Computed values

## Au3Cu3Sn5Bi (space group P3m1, No. 156), +2.4% isotropic strain within the (0001) plane
r2SCAN results
strain perpendicular to the (0001) plane: -1.507 %

## ScInAlN3 (space group P-3m1, No. 164), P-3m1 ordering, 17% unlike pairs
PET-OMAD-S (machine-learned potential) results
bulk modulus B0: 201 GPa

## B2NP (space group P3m1, No. 156), at p = 2 GPa
GFN1-xTB (tight binding) results
volume: 9.6 Å3/atom

## GeBi3SbTe7 (space group P3m1, No. 156), at p = 1 GPa
rev-vdW-DF2 results
cell parameter a: 4.335 Å
c: 23.63 Å
crystal density: 7.403 g/cm3
average nearest-neighbor distance ⟨dNN⟩: 3.050 Å
minimum distance from Sb to its nearest neighbors: 3.015 Å
maximum first-shell Sb–neighbour separation r_max: 3.185 Å

## LaY5Al2O12 (space group Cm), +3.38% shear strain between [001] and [010]
LDA results
remark: doubtful
harmonic mean of the directional hole effective masses: 1.910 m_0

## TiZr2Al (space group R-3m), -1.6% uniaxial strain along [11-20]
SevenNet-0 (machine-learned potential) results
volume: 20.1 Å3/atom

## CuNi (space group P-6m2)
LDA results
E_f: 0.02 eV atom⁻¹

## AuGaTe2 (space group P3m1, No. 156), -1% isotropic strain within the (0001) plane
optB88-vdW results
volume: 32.3 Å3/atom

## WZ GaAs
PBEsol results
volume: 22.7 Å3/atom
observed: GaAs (F-43m): volume = 22.59 Å³/atom (diffraction)

## ordered Ta0.8Nb0.2N (space group Amm2, No. 38), -3% isotropic strain within the (001) plane
LAK results
calculated energy band gap: 0.00 eV

## AgSnF6 (space group P-1, No. 2), -3% isotropic strain within the (001) plane
PBEsol results
density of states within about 0.2 eV of the Fermi energy: 0.701 states/eV per atom
energy difference ΔE with respect to the unstrained lattice: 3.539 meV per atom
average in-plane stress (σxx + σyy)/2 (tensile > 0): -1.494 GPa

## PbSi3C2Ge2 (space group P3m1, No. 156)
GFN1-xTB (tight binding) results
volume: 17.3 Å3/atom

## LiVSSe (space group Cm, No. 8)
PET-OMat-S (machine-learned potential) results
E_f: -0.98 eV atom⁻¹

## FeNi (space group P3m1, No. 156)
SCAN results
density of states within about 0.2 eV of the Fermi energy: 0.823 states/eV per atom
near-EF spin polarization: -66.41 %
maximum local spin moment: 2.806 Bohr magnetons
observed: FeNi (alloy, Fm-3m): ordered moment = 2.6 μB (for Fe, neutron diffuse scattering)

## AlBN2 (space group C2/m, No. 12)
PET-OMAD-S (machine-learned potential) results
remark: doubtful: it includes the strain energy of another functional's geometry
E_f: -0.87 eV atom⁻¹

## ScGe2SbTe5 (space group P3m1, No. 156)
r²SCAN+rVV10 results
harmonic mean of the directional hole effective masses: 0.085 m_0

## In2AlAs2Sb (space group P3m1, No. 156), at p = 2 GPa
PBEsol results
cell parameter a: 4.260 Å
c: 10.47 Å
crystal density: 5.327 g/cm3
average nearest-neighbor distance ⟨dNN⟩: 2.556 Å
minimum distance from In to its nearest neighbors: 2.608 Å
maximum first-shell In–neighbour separation r_max: 2.771 Å

## SrAl2TiO6 (space group I-42m, No. 121)
MS2 results
remark: doubtful: it includes the strain energy of another functional's geometry
E_f: -2.87 eV atom⁻¹

## NaAuCl2 (space group Amm2, No. 38), at p = 1 GPa
PBEsol results
b lattice parameter: 3.593 Å
crystal density: 5.829 g/cm3
average nearest-neighbor distance ⟨dNN⟩: 2.639 Å
minimum distance from Na to its nearest neighbors: 2.704 Å
volumetric strain: -3.434 %

## NbC2 (space group P6/mmm, No. 191)
PET-MAD-S 1.6 (machine-learned potential) results
remark: doubtful: it relaxed to a cell whose proportions differ from the given one's by over 8%
elastic stiffness coefficient c11: -574.9 GPa
elastic stiffness coefficient c12: 1085 GPa
elastic stiffness coefficient c13: 183.0 GPa
elastic stiffness coefficient c33: 348.6 GPa
elastic stiffness coefficient c44: 43.94 GPa

## NbReS2Se2 (space group Cm)
PBE+D3(BJ) results
volume: 18.7 Å3/atom

## C (space group R-3m, No. 166), +1.2% isotropic strain within the (0001) plane
rev-vdW-DF2 results
cell parameter a: 2.495 Å
c: 20.61 Å
crystal density: 2.154 g/cm3
average nearest-neighbor distance ⟨dNN⟩: 1.440 Å
minimum distance from C to its nearest neighbors: 1.440 Å
maximum first-shell C–neighbour separation r_max: 1.440 Å
observed: unstrained C (graphite, P63/mmc): density = 2.25 g/cm³ (fibre)

## WO3 (space group Pm-3m, No. 221)
PBE results
arithmetic mean of the Voigt and Reuss shear moduli: 126.8 GPa
polycrystalline Young's modulus (Hill): 322.4 GPa
energy difference ΔE with respect to the P6/mmm phase: -1.77 meV per atom
VRH Poisson's ratio: 0.272
isotropic aggregate VP: 7.693 km s⁻¹

## Ag2TeO3 (space group C2/m, No. 12), uniaxially strained by -1% along [100]
PBEsol results
cell parameter a: 11.44 Å
b lattice parameter: 6.167 Å
c: 7.427 Å
crystal density: 5.923 g/cm3
average nearest-neighbor distance ⟨dNN⟩: 2.015 Å
minimum distance from Ag to its nearest neighbors: 2.049 Å

## HfZr2MoSi4 (space group Pmmm, No. 47)
PET-OMAD-S (machine-learned potential) results
lowest ω_opt(Γ) (< 0 if imaginary): -116.3 1/cm

## PbHgTe2 (space group R-3m, No. 166)
PBE results
E_f: -0.28 eV atom⁻¹

## PdNiGeSi (space group Pm, No. 6)
PBE results
crystal density: 7.666 g/cm3
average nearest-neighbor distance ⟨dNN⟩: 2.379 Å
cell parameter a: 5.502 Å
b lattice parameter: 3.461 Å
c: 6.047 Å
angle β between the conventional lattice vectors a and c: 90.03 deg

## MgZnHf2O6 (space group R3)
LDA results
remark: doubtful
electron effective mass m*: 1.54 m_0

## MnTa2NbO8 (space group Imm2, No. 44)
r2SCAN results
remark: not the ground state; doubtful: it includes the strain energy of another functional's geometry
E_f: -2.82 eV atom⁻¹

## FePtPdNi (space group Pmmm, No. 47), under biaxial strain of -4.5% in the (010) plane, other dimensions fixed
SevenNet-l3i5 (machine-learned potential) results
energy difference ΔE with respect to the unstrained lattice: 70.77 meV per atom
average in-plane stress (σxx + σyy)/2 (tensile > 0): -19.95 GPa

## PdPt (space group P4/mmm, No. 123), cell parameters taken from PdNi
PBEsol results
density of states within about 0.2 eV of the Fermi energy: 1.309 states/eV per atom
mean Fermi speed: 4.477 10⁵ m/s
arithmetic mean of the Voigt and Reuss shear moduli: 140.8 GPa
polycrystalline Young's modulus (Hill): 388.4 GPa
elastic stiffness coefficient c11: 692.1 GPa
elastic stiffness coefficient c12: 405.1 GPa

## B6N5P (space group P-6m2, No. 187)
rev-vdW-DF2 results
remark: without LO-TO splitting
maximum zone-center phonon frequency (no LO-TO splitting): 1769 1/cm